TiHfTaGe6 (P2), at 1.5 GPa by DFT (r2SCAN) → electronic DOS in a window of about ±0.2 eV centered on the Fermi energy 0.281 states/eV per atom
BeZn2Se2Te (P3m1) by DFT-PBEsol → E_f -0.57 eV per atom
LiCu2VSe3S (Cm) by DFT (LDA) → K_0 29 GPa
SnPbGe2 (Pmc2_1) by MN15-L → electronic DOS in a window of about ±0.2 eV centered on the Fermi energy 0.078 states/eV per atom
WPt4 (I4/m) by MACE-MPA-0 (machine-learned potential) → atomic volume 15.5 Å^3/atom
tetragonal BiOI (P4/nmm) by r²SCAN+D3(BJ) (remark: without LO-TO splitting) → highest-frequency Γ mode without LO–TO splitting 449 cm-1
In2Ga3As4Sb (R3m), +2% isotropic strain within the (0001) plane by GFN1-xTB (tight binding) → atomic volume 26.6 Å^3/atom
lutetium hafnate (Lu2Hf2O7) (C2/m) by r²SCAN+D3(BJ)-ATM (remark: without LO-TO splitting) → highest-frequency Γ mode without LO–TO splitting 885 cm-1
AuCu6Zn (P4/mmm), on the lattice of NiCu6Zn by DFT-PBEsol → electron-phonon resistivity at 300 K 2.8 micro-ohm cm
Fr2NaGaF6 (Fm-3m) by hybrid DFT (HSE06) → calculated band gap E_g 7.68 eV
AlB3P3As (Pm) by DFT-PBEsol → K_0 129 GPa
ferroelectric orthorhombic hafnium oxide by HSEsol → calculated lowest direct bandgap 6.139 eV [lab value: HfO2 (monoclinic, P21/c): smallest direct gap = 5.61 eV (powder, 300 K, diffuse reflectance)]
TiNbAu (P-3m1) by vdW-DF-cx → electronic DOS in a window of about ±0.2 eV centered on the Fermi energy 0.748 states/eV per atom
BaCdSnO4 (Pmc2_1) by AM05 → average high-frequency dielectric constant 4.396, long-wavelength refractive index n_∞ averaged over polarisation directions 2.097
SbSO3F (P2_1/m) by DFT-PBEsol (remark: without LO-TO splitting) → highest-frequency Γ mode without LO–TO splitting 955 cm-1
CuHg2GaSe4 (I-42m) by DFT (r2SCAN) (remark: without LO-TO splitting) → highest-frequency Γ mode without LO–TO splitting 224 cm-1